Calculations on GeNb3C3Sn [Pmm2, orthorhombic] with r2SCAN meta-GGA yield a theoretical density of 6.252 g cm⁻³, a mean distance to the closest neighbouring atom of 2.151 Å, an a of 3.484 Å, a lattice parameter b of 7.221 Å, a c lattice constant of 5.342 Å and an average Nb-site bond length (first coordination sphere) of 2.191 Å.

With DFT (PBE), we obtain for WTaSiN [Pmm2, orthorhombic] a theoretical density of 12.63 g cm⁻³, a mean distance to the closest neighbouring atom of 2.306 Å, an a of 2.811 Å, a lattice parameter b of 2.879 Å, a c lattice constant of 6.612 Å and an average Ta-site bond length (2 nearest neighbors) of 2.241 Å.

With DFT (PBE), we obtain for LiTaO3 [R-3c, rhombohedral] a theoretical density of 7.199 g cm⁻³, a mean distance to the closest neighbouring atom of 1.987 Å, an a of 5.224 Å, a c lattice constant of 13.81 Å and an average Ta-site bond length (6 nearest neighbors) of 1.998 Å. As measured, it has a = 5.22, c = 13.763 Å (trigonal). As measured, LiTaO3 (R3c) has a density of 7.5 g/cm³ (single crystal).

With DFT (PBEsol), we obtain for Hf2GeNbO8 [Pmm2, orthorhombic] a theoretical density of 8.474 g cm⁻³, a mean distance to the closest neighbouring atom of 1.995 Å, an a of 3.490 Å, a lattice parameter b of 3.528 Å, a c lattice constant of 10.35 Å and an average Ge-site bond length (4 nearest neighbors) of 1.995 Å.

Calculations on Tl5AlBi6 [I4/mmm, tetragonal] with DFT (PBEsol) yield a theoretical density of 10.93 g cm⁻³, a mean distance to the closest neighbouring atom of 3.383 Å, an a of 4.784 Å, a c lattice constant of 30.59 Å and an average Al-site bond length (10 nearest neighbors) of 3.384 Å.

With DFT (PBEsol), we obtain for cubic BaTiO3 [Pm-3m] (-1.5% biaxial strain in the (001) plane) a theoretical density of 6.268 g cm⁻³, a mean distance to the closest neighbouring atom of 2.132 Å, a smallest first-neighbour distance of barium of 2.771 Å, a longest Ba–X distance (X = first-shell neighbor) of 2.808 Å and an out-of-plane strain normal to (001) of 1.104 %. As measured, unstrained BaTiO3 (cubic perovskite, Pm-3m) has a density of 6 g/cm³.

Calculations on MoSiC2 [P3m1, trigonal] with DFT (PBEsol) yield a theoretical density of 5.373 g cm⁻³, a mean distance to the closest neighbouring atom of 1.929 Å, an a of 3.097 Å, a c lattice constant of 16.53 Å and an average Mo-site bond length (4 nearest neighbors) of 2.029 Å.

With DFT (PBEsol), we obtain for SrBaRhO4 [I4mm, tetragonal] a theoretical density of 6.522 g cm⁻³, a mean distance to the closest neighbouring atom of 2.156 Å, an a of 3.929 Å, a c lattice constant of 12.93 Å and an average Ba-site bond length (9 nearest neighbors) of 2.770 Å.

With r2SCAN meta-GGA, we obtain for YLuSi2O7 [C2/m] a theoretical density of 5.088 g cm⁻³, a mean distance to the closest neighbouring atom of 1.737 Å, an a of 10.47 Å, a lattice parameter b of 8.912 Å, a c lattice constant of 6.830 Å and an angle β between the conventional lattice vectors a and c of 117.8 degrees.

Calculations on Ta2AsP [Imm2, orthorhombic] with DFT (PBE) yield a theoretical density of 11.58 g cm⁻³ and a mean distance to the closest neighbouring atom of 2.572 Å.

With r2SCAN meta-GGA, we obtain for PtP2 [C2/c, monoclinic] a theoretical density of 8.439 g cm⁻³, a mean distance to the closest neighbouring atom of 2.256 Å, an a of 7.004 Å, a lattice parameter b of 5.826 Å, a c lattice constant of 5.830 Å and an angle β between the conventional lattice vectors a and c of 121.8 degrees. In experiments on PtP2 (Pa-3), the density is 9.01 g/cm³.

Calculations on gamma-Si3N4 [Fd-3m] with DFT (PBEsol) yield a theoretical density of 3.979 g cm⁻³, a mean distance to the closest neighbouring atom of 1.811 Å, an a of 7.766 Å and a shortest interatomic distance involving Si of 1.782 Å. As measured, Si3N4 (Fd-3m) has a density of 4.03 g/cm³ (γ, spinel) and a = 7.8 Å (γ, powder, X-ray diffraction).

With DFT (PBEsol), we obtain for VMnFe4 [P6_3mc, hexagonal] (remark: doubtful) a theoretical density of 8.119 g cm⁻³, a mean distance to the closest neighbouring atom of 2.373 Å, an a of 4.576 Å, a c lattice constant of 7.426 Å and an average V-site bond length (16 nearest neighbors) of 2.706 Å.

With DFT-LDA, we obtain for AuIn3 [P4_2/mnm, tetragonal] a theoretical density of 8.947 g cm⁻³, a mean distance to the closest neighbouring atom of 2.699 Å, an a of 7.468 Å, a c lattice constant of 7.207 Å and an average Au-site bond length (9 nearest neighbors) of 2.983 Å.

Calculations on fcc Ni with DFT (PBEsol) yield a theoretical density of 9.393 g cm⁻³, a mean distance to the closest neighbouring atom of 2.448 Å, an a of 3.462 Å and an average Ni-site bond length (12 nearest neighbors) of 2.448 Å. Measurements on it find a density of 8.9 g/cm³ (fcc, 298 K) and a = 3.52 Å.

Calculations on Ga4BiAs2Sb [Pmm2] with DFT (PBEsol) yield a theoretical density of 6.011 g cm⁻³, a mean distance to the closest neighbouring atom of 2.538 Å, an a of 4.193 Å, a lattice parameter b of 8.398 Å, a c lattice constant of 5.959 Å and an average Bi-site bond length (4 nearest neighbors) of 2.682 Å.

With DFT (PBE), we obtain for Ca2RhVO6 [P4/mmm] a theoretical density of 4.750 g cm⁻³, a mean distance to the closest neighbouring atom of 2.052 Å, an a of 3.918 Å, a c lattice constant of 7.516 Å and an average Rh-site bond length (6 nearest neighbors) of 1.957 Å.

With DFT (PBEsol), we obtain for Ag2PbZrS4 [C2/m, monoclinic] a theoretical density of 6.042 g cm⁻³, a mean distance to the closest neighbouring atom of 2.627 Å, an a of 13.61 Å, a lattice parameter b of 3.743 Å, a c lattice constant of 7.251 Å and an angle β between the conventional lattice vectors a and c of 107.0 degrees.

With rev-vdW-DF2, we obtain for CdSnO2 [P4mm] a theoretical density of 6.272 g cm⁻³, a mean distance to the closest neighbouring atom of 2.224 Å, an a of 3.974 Å, a c lattice constant of 4.411 Å and an average O-site bond length (4 nearest neighbors) of 2.228 Å.

Calculations on orthorhombic BeSiN2 with DFT (PBE) yield a theoretical density of 3.186 g cm⁻³, a mean distance to the closest neighbouring atom of 1.754 Å, an a of 5.000 Å, a lattice parameter b of 5.775 Å, a c lattice constant of 4.701 Å and a shortest interatomic distance involving Be of 1.768 Å. In the lab, it shows a density of 3.24 g/cm³ (298 K, X-ray) and a = 4.977, b = 5.747, c = 4.674 Å (diffraction, on the paper's own axes).

Calculations on LaYGa2O6 [P4/mmm] with DFT (PBEsol) yield a theoretical density of 6.849 g cm⁻³, a mean distance to the closest neighbouring atom of 2.070 Å, an a of 5.420 Å, a c lattice constant of 3.824 Å and an average Ga-site bond length (6 nearest neighbors) of 1.915 Å.

Calculations on fcc Fe [Fm-3m, cubic] with DFT (PBE) (remark: not the ground state) yield a theoretical density of 8.793 g cm⁻³, a mean distance to the closest neighbouring atom of 2.462 Å, an a of 3.481 Å and an average Fe-site bond length (12 nearest neighbors) of 2.462 Å. In the lab, Fe (Fm-3m) shows a density of 7.65 g/cm³ (γ, fcc, high-temperature phase) and a = 3.647 Å (γ (fcc), phase stable 912-1394 C).

Calculations on GaS [R3m] with PBE+D3(BJ) yield a theoretical density of 3.950 g cm⁻³, a mean distance to the closest neighbouring atom of 2.341 Å, an a of 3.588 Å, a c lattice constant of 23.02 Å and an average S-site bond length (3 nearest neighbors) of 2.341 Å. In experiments on it, a = 3.601, c = 23.38 Å (3-layer polytype, powder, X-ray diffraction). In experiments on GaS (hexagonal, P63/mmc), the density is 3.8 g/cm³ (298 K).

With DFT (PBEsol), we obtain for elpasolite Na2LiAlH6 (+2% uniaxial strain along [110]) a theoretical density of 1.460 g cm⁻³, a mean distance to the closest neighbouring atom of 1.928 Å, a smallest first-neighbour distance of aluminum of 1.743 Å, a longest Al–X distance (X = first-shell neighbor) of 1.758 Å and a mean lateral strain ε_lat of -0.335 %. In the lab, unstrained Na2LiAlH6 (Fm-3m) shows a density of 1.405 g/cm³.